Sc₇As₂Te₂(010) (Imm2, No. 44) / RPBE / adsorption energy of atomic hydrogen at the GGA-RPBE level -1.08 eV / adsorption energy of OH calculated with the RPBE functional -2.54 eV / energy of adsorption of H minus that of OH using the Hammer–Hansen–Nørskov revised PBE (RPBE) functional 1.46 eV
Ca₂ZnO₃ (Cmc2₁, No. 36), neutral Zn vacancy, zinc chemical potential at its upper limit / r2SCAN / formation enthalpy 5.42 eV
Ti₂ZnSi₄ (Cmcm, No. 63) / r2SCAN / ρ 4.61 g/cc / E_hull (compound itself excluded from the hull) 41 meV atom⁻¹ / cohesion energy 4.64 eV per atom / density of states at the Fermi energy 0.21 per eV per atom
LaAgSb₂ (P4/nmm, No. 129) / r2SCAN+rVV10 / bulk modulus 68 GPa; vs measured: bulk modulus 74 GPa (powder, synchrotron XRD in a diamond anvil cell)
ScTa₂S₆ (P3̄1m, No. 162) / r2SCAN+rVV10 / volume per atom 20.5 Å³ per atom
Ca₂₄Ru₅ReO₃₆ (P3̄, No. 147) / r2SCAN / G 59 GPa / Young's modulus 151 GPa
Nb2S (P4/nmm) / r2SCAN / G 51 GPa / Young's modulus 124 GPa
Sn₃Se₄ (R3̄m, No. 166) / r2SCAN+rVV10 / volume per atom 26.4 Å³ per atom